MnP-type PtGe [Pnma], +2% uniaxial strain along [010]
functional: DFT-PBE
computed band gap Eg: 0.0 eV
lab value: unstrained PtGe (Pnma): band gap = 0 eV (a metal, no gap)

α-FeF3
functional: DFT-PBE
remark: not the ground state
maximum spin magnetic moment on a single atom: 4.234 μ_B
lab value: ordered moment = 4.45 μB (rhombohedral, for Fe, neutron diffraction)

monoclinic Ag3In2CoO6 [C2/m]
functional: DFT-r2SCAN
ΔEf: -1.2 eV atom⁻¹

orthorhombic MoAg [Cmmm], -2.4% uniaxial strain along [100]
functional: DFT-PBE
computed band gap Eg: 0.0 eV

ZnMnO3 [R-3]
functional: DFT-PBEsol
ΔEf: -1.7 eV atom⁻¹

ZnIn2SnO6 [P-6m2], at 10 GPa
functional: DFT-r2SCAN
volume per atom: 12 Å^3/atom

tetragonal Mg2CdZnSe4 [P4mm]
functional: DFT-PBEsol
lowest zone-center optical phonon frequency (negative if imaginary): -61.67 1/cm

monoclinic SnCl4 [P2/c]
functional: SevenNet-l3i5+D3(BJ) (machine-learned potential)
volume per atom: 27 Å^3/atom

tetragonal Co2Pt3Si10 [I4/mmm], +1.2% biaxial strain in the (001) plane
functional: DFT-r2SCAN
electronic DOS in a window of about ±0.4 eV centered on the Fermi energy: 0.163 states/eV per atom
strain energy per atom: 2.167 meV per atom
mean in-plane normal stress in the tension-positive convention: 2.057 GPa

tetragonal Li2TaNbO6 [P4/m]
functional: DFT-PBEsol
remark: doubtful
harmonic mean of the directional hole effective masses: 1.756 m0

PbSe, freestanding sheet
functional: DFT-PBEsol
CBM depth below vacuum: 3.3 eV

tetragonal NaGaTe2 [I4/mcm]
functional: DFT-PBE
remark: doubtful: the gap is so narrow that the bands may be crossed or inverted
computed band gap Eg: 0.1 eV

orthorhombic Sr2BiTaO6 [Pmm2]
functional: SevenNet-l3i5 (machine-learned potential)
volume per atom: 17 Å^3/atom

orthorhombic In2BSb3 [Imm2], -2.4% uniaxial strain along [001]
functional: DFT-r2SCAN
a-axis lattice constant: 4.300 Å
length of lattice vector b: 13.03 Å
c: 6.092 Å
mass density: 5.891 g/cm^3
mean distance to the closest neighbouring atom: 2.479 Å
minimum first-shell coordination distance d_min of B: 2.282 Å

monoclinic Ga7AlP3As5 [Cm]
functional: DFT-PBEsol
ΔEf: -0.4 eV atom⁻¹

orthorhombic ZrTa3Si4 [Cmc21]
functional: MACE-MPA-0 (machine-learned potential)
bulk modulus B0: 179 GPa

Zn2SeTe [P3m1]
functional: PET-OMat-S (machine-learned potential)
polycrystalline shear modulus in the Voigt-Reuss-Hill approximation: 22.71 GPa
modulus of elasticity (Hill average): 58.63 GPa
total-energy difference E − E_R3m: 2.95 meV per atom
polycrystalline Poisson's ratio ν (Hill average): 0.291
longitudinal wave velocity of the polycrystalline aggregate: 3.825 km/s
polycrystalline transverse sound velocity: 2.077 km/s

SrHfO3 [P4mm]
functional: DFT-PBEsol
remark: without LO-TO splitting
ω_max(Γ): 596 1/cm

orthorhombic HfZr3S8 [Pmm2]
functional: HSE06@PBE
computed band gap Eg: 1.9 eV

L12 ScPd3 [Pm-3m]
functional: DFT-PBE
ΔEf: -0.8 eV atom⁻¹

rock-salt CsCl [Fm-3m]
functional: DFT-r2SCAN
electron effective mass: 0.42 m0

hexagonal LiCaSn [P-6m2]
functional: DFT-r2SCAN
lowest zone-center optical phonon frequency (negative if imaginary): 66.56 1/cm

orthorhombic MgZn3O4 [Amm2], -1% uniaxial strain along [010]
functional: DFT-PBE
a-axis lattice constant: 3.308 Å
length of lattice vector b: 7.849 Å
c: 7.916 Å
mass density: 4.596 g/cm^3
mean distance to the closest neighbouring atom: 1.969 Å
minimum first-shell coordination distance d_min of Zn: 1.967 Å

orthorhombic YAlN2 [Pmmn]
functional: DFT-PBEsol
mass density: 5.215 g/cm^3
mean distance to the closest neighbouring atom: 2.121 Å
a-axis lattice constant: 3.111 Å
length of lattice vector b: 4.701 Å
c: 6.266 Å
average distance from the Y site to its 6 nearest neighbors: 2.346 Å

rhombohedral Hf2CN [R-3m], +0.5% biaxial strain in the (0001) plane
functional: DFT-PBEsol
electronic DOS in a window of about ±0.2 eV centered on the Fermi energy: 0.220 states/eV per atom
average Fermi velocity: 9.072 10⁵ m/s
strain energy per atom: 1.047 meV per atom
mean in-plane normal stress in the tension-positive convention: 2.857 GPa

Cs2AgSbI6 [P4/mmm], -1.5% uniaxial strain along [110]
functional: MACE-MPA-0 (machine-learned potential)
strain energy per atom: 0.597 meV per atom
uniaxial stress σ (positive in tension): -0.278 GPa

L10 CuNi [P4/mmm]
functional: DFT-PBEsol
volume per atom: 11 Å^3/atom

trigonal WReS3Se [P3m1]
functional: rev-vdW-DF2
electronic DOS in a window of about ±0.2 eV centered on the Fermi energy: 0.560 states/eV per atom
spin polarization around the Fermi energy: 5.56 %
maximum spin magnetic moment on a single atom: 0.223 μ_B

tetragonal CsNaPb2I6 [P4/mmm]
functional: DFT-PBEsol
harmonic mean of the directional hole effective masses: 0.123 m0

MgZnO2 [P3m1]
functional: DFT-PBEsol
computed Eg (direct): 1.692 eV
lab value: MgZnO2 (alloy, P63mc): band gap = 4.5 eV (film)

3C-SiC [F-43m], -1.5% uniaxial strain along [001]
functional: non-SCC DFTB (tight binding)
remark: without LO-TO splitting
ω_max(Γ): 785 1/cm
lab value: unstrained SiC (3C (zinc blende), F-43m): highest zone-centre phonon = 797.5 cm⁻¹ (292 K, FTIR reflectance)

orthorhombic W3MoSe6Te2 [Pmm2], +1.8% shear strain between [010] and [001]
functional: DFT (LDA)
computed Eg (direct): 0.895 eV